At the MACE-MPA-0+D3(BJ) (machine-learned potential) level, an atomically thin sheet of 3R-MoSSe (space group R3m) (1-layer slab) shows a cleaving energy of 0.5 J m⁻².

At the PBEsol level, monoclinic ordered Hf0.5Ti0.5Si2 (space group P2/c) (remark: without LO-TO splitting) shows a top zone-centre optical mode of 408 cm^-1.

At the LDA level, 1T-PtTe2 shows a mean atomic volume of 23 Å3/atom. Measurements on PtTe2 (P-3m1) find a volume of 24.43 Å³/atom (diffraction).

At the HSE06 level, a sheet of AuScSSe (space group P3m1) (2 layers) shows a computed direct band gap of 0.334 eV.

At the MACE-MPA-0 (machine-learned potential) level, monoclinic Si2GeO6 (space group C2) shows a mean atomic volume of 14 Å3/atom.

According to PBE, rhombohedral ordered Sr0.5Ca0.5Cl2 (space group R-3m) has a mean atomic volume of 27 Å3/atom.

At the LDA level, an atomically thin sheet of rhombohedral GaTe (space group R3m) (3L) (remark: doubtful) shows a conduction band minimum below the vacuum level of 4.5 eV.

According to r2SCAN, the (100) tetragonal TaRuN surface (space group P4/nmm) (6.0 Å slab) has a workfunction of 4.2 eV.

At the PBE level, a neutral Tl interstitial (Tl_i) in orthorhombic RbTlTe (space group Pnma) (24-atom supercell, referenced to the pure elements) shows a formation enthalpy of 1.1 eV.

According to r2SCAN, a neutral vacant Ti site (Va_Ti) (site 3 of 3) in orthorhombic Ti3NbC2 (space group Imm2) (24 atoms per supercell) has an average outward movement of the atoms coordinating the defect site of 0.056 Å and a largest displacement of a host atom of 0.084 Å.

According to PBE+D3(BJ), a sheet of NbSe2 (space group R-3m) (2 layers) has a computed bandgap of 0.0 eV. Measurements on bulk NbSe2 (P63/mmc) find a band gap of 0 eV (a metal, no gap).

According to PBEsol, the (10-10) 4H-SiC surface (space group P63mc) (5.3 Å thick hydrogen-passivated film) has a surface formation energy with respect to the bulk and H2 molecules of -0.007 J m⁻².